compound	symmetry	system	theory	remark	result	experiment
cubic copper sulfate (CuSO4)	F-43m	-	LDA	-	energy of formation -1.10 eV/atom	CuSO4 (orthorhombic, Pnma): formation enthalpy = -769.9 kJ/mol (298 K)
HfZrO4	Pmmn	-0.8% biaxial strain in the (001) plane	PBE	-	calculated smallest direct gap 4.396 eV	-
cubic vanadium monoboride (VB)	Fm-3m	-	PBE	-	volume 9.8 Å³/atom	VB (Cmcm): volume = 9.16 Å³/atom (295 K, diffraction)
orthorhombic Y2Fe2AlSb	Amm2	-	SevenNet-l3i5 (machine-learned potential)	-	volume 20.5 Å³/atom	-
tetragonal RhCuAl4	I422	uniaxially strained by +1.2% along [001]	revPBE	doubtful	density of states within about 0.2 eV of the Fermi level 0.383 states/eV per atom	-
monoclinic SnZnO2	P21/m	-	LDA	-	volume 14.4 Å³/atom	-
trigonal SiGe	P3m1	P = 1 GPa	MACE-MPA-0 (machine-learned potential)	-	lowest optical phonon at the zone centre (negative if imaginary) 62.02 cm⁻¹	-
hexagonal aluminum monosulfide (AlS)	P63mc	cell parameters taken from GaS	PBE+D3(BJ)	-	static permittivity 8.1	-
tetragonal NbW2	I4/mmm	-	PBE	-	density 15.31 g/cm³; mean distance to the nearest neighbour 2.768 Å; lattice constant a 3.212 Å; lattice constant c 9.685 Å; mean distance from the W site to its 8 nearest neighbours 2.777 Å	-
tetragonal Ga3P2As	I-4m2	-	HSEsol	-	calculated smallest direct gap 2.126 eV	-
alpha-PbO2-type titanium dioxide	-	-	PET-OMat-S (machine-learned potential)	-	volume 10.5 Å³/atom	TiO2 (P42/mnm): volume = 10.41 Å³/atom (diffraction)
monoclinic WMoS2Se2	Pm	+1.5% (001) biaxial strain	PBE+D3(BJ)	-	volume 19.0 Å³/atom	-
orthorhombic GeSiO4	Cmmm	uniaxially strained by +2% along [010]	PET-OMat-S (machine-learned potential)	-	energy relative to the unstrained cell 4.387 meV/atom; uniaxial stress, positive in tension 7.724 GPa	-
tetragonal Cs2LaTa2O8	P4/mmm	uniaxially strained by +0.8% along [100]	PBE	-	lattice constant c 15.36 Å; density 6.256 g/cm³; mean distance to the nearest neighbour 2.316 Å; shortest distance from Cs to its first shell of neighbours 3.257 Å; longest distance from Cs to its first shell of neighbours 3.374 Å; mean transverse strain -0.141 %	-
rock-salt TiN	Fm-3m	+1.5% biaxial strain in the (001) plane	PBE	-	density 5.241 g/cm³; mean distance to the nearest neighbour 2.110 Å; shortest distance from N to its first shell of neighbours 2.110 Å; longest distance from N to its first shell of neighbours 2.156 Å; strain normal to the (001) plane -0.665 %	unstrained TiN (face-centred cubic, Fm-3m): density = 5.4 g/cm³ (298 K)
monoclinic BiMnS3	C2/m	-	LDA	doubtful: it includes the strain energy of another functional's geometry	energy of formation -0.41 eV/atom	-
SiC	Pmm2	-	PBE	-	density of states within about 0.2 eV of the Fermi level 0.146 states/eV per atom	-
L11 CoPt	R-3m	-	LDA	-	density of states within about 0.2 eV of the Fermi level 1.143 states/eV per atom; mean Fermi velocity 3.713 10⁵ m/s; spin polarisation near the Fermi level -64.69 %; largest spin moment on one atom 1.870 μB	CoPt (CuAuI type, P4/mmm): ordered moment = 1.6 μB (for Co, atomically ordered)
MnP-type NiSi	Pnma	-0.8% biaxial strain in the (001) plane	PBEsol	doubtful: the k-mesh, or the interpolation on it, may be too coarse	density of states within about 0.2 eV of the Fermi level 0.273 states/eV per atom	-
In2S2Te	I41md	-	LDA	-	mean electron mass 0.21 m_e	-
cubic AuGaAl	F-43m	+4.5% (001) biaxial strain	revPBE	-	volume 19.9 Å³/atom	-
CeOTe	P3m1	-	PBE	-	lattice constant a 3.855 Å; lattice constant c 17.78 Å; density 6.175 g/cm³; mean distance to the nearest neighbour 2.660 Å; shortest distance from O to its first shell of neighbours 2.280 Å; longest distance from O to its first shell of neighbours 2.370 Å	-
trigonal SnHf3O8	P3m1	+0.5% (0001) biaxial strain	CHGNet 0.3.0+D3(BJ) (machine-learned potential)	-	energy relative to the unstrained cell 0.328 meV/atom; mean in-plane stress, positive in tension 0.316 GPa	-
monoclinic BST50 (BaSrTi2O6)	Cm	[100], [010] shear strain component = +5.4%	HSE06	-	calculated band gap 3.58 eV	BaSrTi2O6 (alloy, Pm-3m): band gap = 3.46 eV (film, optical absorption edge)
hexagonal YGa2	P6/mmm	-	r2SCAN	-	volume 20.9 Å³/atom	volume = 21.10 Å³/atom (diffraction)
tetragonal MnFeNi2	I-4m2	+1.2% (001) biaxial strain	PBEsol	not the ground state	density of states within about 0.2 eV of the Fermi level 0.948 states/eV per atom; mean Fermi velocity 2.339 10⁵ m/s; spin polarisation near the Fermi level -19.39 %; largest spin moment on one atom 3.074 μB; energy relative to the unstrained cell 2.074 meV/atom; mean in-plane stress, positive in tension 2.413 GPa	-
rhombohedral InAl	R-3m	-	PBE	doubtful: the k-mesh, or the interpolation on it, may be too coarse	density of states within about 0.2 eV of the Fermi level 0.445 states/eV per atom; mean Fermi velocity 13.39 10⁵ m/s	-
FePt2Ni9	P4/mmm	-	LDA	-	density of states within about 0.4 eV of the Fermi level 1.322 states/eV per atom; spin polarisation near the Fermi level -53.92 %; largest spin moment on one atom 2.857 μB	-
rhombohedral nickel phosphorus triselenide (NiPSe3)	R3	-0.75% (0001) biaxial strain	rev-vdW-DF2	-	largest spin moment on one atom 0.889 μB; energy relative to the unstrained cell 1.125 meV/atom; mean in-plane stress, positive in tension -1.114 GPa	-
cubic SnSiS4	F-43m	-	revPBE	-	density of states within about 0.2 eV of the Fermi level 1.613 states/eV per atom	-
indium monosulfide (InS)	-	nanosheet	PBE	-	mean in-plane Young's modulus of the sheet 53.19 N/m	-
orthorhombic Sn5S3Se2	Imm2	-	HSE06	-	calculated band gap 0.31 eV	SnS0.60Se0.40 (alloy, Pnma): band gap = 1.13 eV (nanostructure, diffuse reflectance)